{"formula": "NbW3", "sg": "Pm-3m", "xc": "PET-OMat-S (machine-learned potential)", "remark": "without LO-TO splitting", "ω_max(Γ) [cm^-1]": 228}
{"formula": "Ga3InSb4", "sg": "P3m1", "xc": "DFT-r2SCAN", "remark": "without LO-TO splitting", "ω_max(Γ) [cm^-1]": 217}
{"formula": "WSeTe", "case": "sheet, -2% biaxial strain in its plane", "xc": "DFT-PBE", "remark": "without LO-TO splitting", "ω_max(Γ) [cm^-1]": 279}
{"formula": "Al6C5", "sg": "C2/m", "xc": "SevenNet-0 (machine-learned potential)", "remark": "without LO-TO splitting", "ω_max(Γ) [cm^-1]": 756}
{"formula": "SnSi3O8", "sg": "Fmm2", "xc": "rigid-ion Morse (force field)", "remark": "without LO-TO splitting", "ω_max(Γ) [cm^-1]": 1058}
{"formula": "MgGeN2 (magnesium germanium nitride)", "sg": "R3m", "case": "(0001) biaxial strain, ε_∥ = +1.5%, ε_⊥ = 0", "xc": "DFT-PBEsol", "remark": "without LO-TO splitting", "ω_max(Γ) [cm^-1]": 801}
{"formula": "NiCuAl2", "sg": "Cm", "xc": "DFT-PBE", "remark": "without LO-TO splitting", "ω_max(Γ) [cm^-1]": 356}
{"formula": "Pb3C2Ge", "sg": "P3m1", "xc": "PET-OMAD-S (machine-learned potential)", "remark": "without LO-TO splitting", "ω_max(Γ) [cm^-1]": 476}
{"formula": "AuGaSe2", "sg": "P3m1", "xc": "SevenNet-l3i5 (machine-learned potential)", "remark": "without LO-TO splitting", "ω_max(Γ) [cm^-1]": 215}
{"formula": "CrMnP", "sg": "P4/nmm", "xc": "PET-OMat-S (machine-learned potential)", "remark": "without LO-TO splitting", "ω_max(Γ) [cm^-1]": 434}
{"formula": "BeZnSeTe", "sg": "P3m1", "xc": "WC", "remark": "doubtful; without LO-TO splitting", "ω_max(Γ) [cm^-1]": 502}
{"formula": "Al4P2AsSb", "sg": "Pmm2", "case": "ε_[010] = +2%, uniaxial", "xc": "SevenNet-l3i5 (machine-learned potential)", "remark": "without LO-TO splitting", "ω_max(Γ) [cm^-1]": 374}
{"formula": "BN", "sg": "F-43m", "case": "+2% biaxial strain in the (001) plane", "xc": "DFT-PBE", "remark": "without LO-TO splitting", "ω_max(Γ) [cm^-1]": 999, "observed": "unstrained BN (zinc blende (cubic), F-43m): highest zone-centre phonon = 1056 cm⁻¹ (Raman scattering)"}
{"formula": "CaCd2As2", "sg": "P-3m1", "xc": "DFT-PBE", "remark": "without LO-TO splitting", "ω_max(Γ) [cm^-1]": 178}
{"formula": "RhAl3", "sg": "Pm-3m", "xc": "DFT (LDA)", "remark": "without LO-TO splitting", "ω_max(Γ) [cm^-1]": 373}
{"formula": "SnSi2Ge3", "sg": "I-4m2", "xc": "DFT (LDA)", "remark": "without LO-TO splitting", "ω_max(Γ) [cm^-1]": 394}
{"formula": "wurtzite gallium(III) antimonide", "xc": "DFT-PBEsol", "remark": "without LO-TO splitting", "ω_max(Γ) [cm^-1]": 222, "observed": "GaSb (F-43m): highest zone-centre phonon = 226 cm⁻¹ (by Raman scattering, on a bulk sample)"}
{"formula": "Hf3Si3N8", "sg": "P-6", "xc": "PET-MAD-S 1.6+D3(BJ) (machine-learned potential)", "remark": "without LO-TO splitting", "ω_max(Γ) [cm^-1]": 992}
{"formula": "LaZnSbSe", "sg": "P4/nmm", "xc": "DFT-PBE", "remark": "without LO-TO splitting", "ω_max(Γ) [cm^-1]": 174}
{"formula": "Al4SbP3", "sg": "P-43m", "case": "uniaxially strained by +2% along [001], zero transverse strain", "xc": "GFN1-xTB (tight binding)", "remark": "without LO-TO splitting", "ω_max(Γ) [cm^-1]": 368}
{"formula": "CaMgSi (calcium magnesium silicide)", "sg": "P4/nmm", "xc": "DFT-PBEsol", "remark": "without LO-TO splitting", "ω_max(Γ) [cm^-1]": 314}
{"formula": "WMo", "sg": "Cmmm", "case": "biaxial ε_∥ = +2.4%, (100) plane", "xc": "CHGNet 0.3.0 (machine-learned potential)", "remark": "without LO-TO splitting", "ω_max(Γ) [cm^-1]": 141}
{"formula": "SnSi3", "sg": "P-4m2", "xc": "DFT-PBEsol", "remark": "without LO-TO splitting", "ω_max(Γ) [cm^-1]": 454}
{"formula": "BaPbTi2O6", "sg": "Amm2", "case": "cell parameters taken from BaPbSn2O6", "xc": "MACE-MPA-0+D3(BJ) (machine-learned potential)", "remark": "without LO-TO splitting", "ω_max(Γ) [cm^-1]": 601}
{"formula": "cubic indium monoarsenide", "sg": "F-43m", "case": "ε_[111] = +2%, uniaxial", "xc": "DFT (LDA)", "remark": "without LO-TO splitting", "ω_max(Γ) [cm^-1]": 213, "observed": "unstrained InAs (F-43m): highest zone-centre phonon = 216.3 cm⁻¹ (Raman line scan)"}
{"formula": "Ga2AlP2Sb", "sg": "P3m1", "xc": "SevenNet-0 (machine-learned potential)", "remark": "without LO-TO splitting", "ω_max(Γ) [cm^-1]": 380}
{"formula": "CrNbO4", "sg": "Cmcm", "xc": "SevenNet-0 (machine-learned potential)", "remark": "without LO-TO splitting", "ω_max(Γ) [cm^-1]": 911}
{"formula": "L10 NiCu", "case": "(100) biaxial strain, ε_∥ = +4.5%, ε_⊥ = 0", "xc": "EAM (force field)", "remark": "without LO-TO splitting", "ω_max(Γ) [cm^-1]": 218}
{"formula": "In2TeSe", "case": "2D sheet, +1.5% in-plane biaxial strain", "xc": "PET-OMat-S (machine-learned potential)", "remark": "without LO-TO splitting", "ω_max(Γ) [cm^-1]": 196}
{"formula": "Ag2CoPb", "sg": "Fm-3m", "xc": "PET-OMat-S (machine-learned potential)", "remark": "not the ground state; without LO-TO splitting", "ω_max(Γ) [cm^-1]": 119}
{"formula": "cubic diamond (carbon)", "case": "biaxial ε_∥ = -0.5%, (111) plane", "xc": "DFT-PBEsol", "remark": "without LO-TO splitting", "ω_max(Γ) [cm^-1]": 1323, "observed": "unstrained C (diamond, Fd-3m): highest zone-centre phonon = 1332.3 cm⁻¹ (triply degenerate, only first-order mode, Raman)"}
{"formula": "Co2CS", "sg": "Pmn21", "xc": "PET-OMat-S (machine-learned potential)", "remark": "without LO-TO splitting", "ω_max(Γ) [cm^-1]": 636}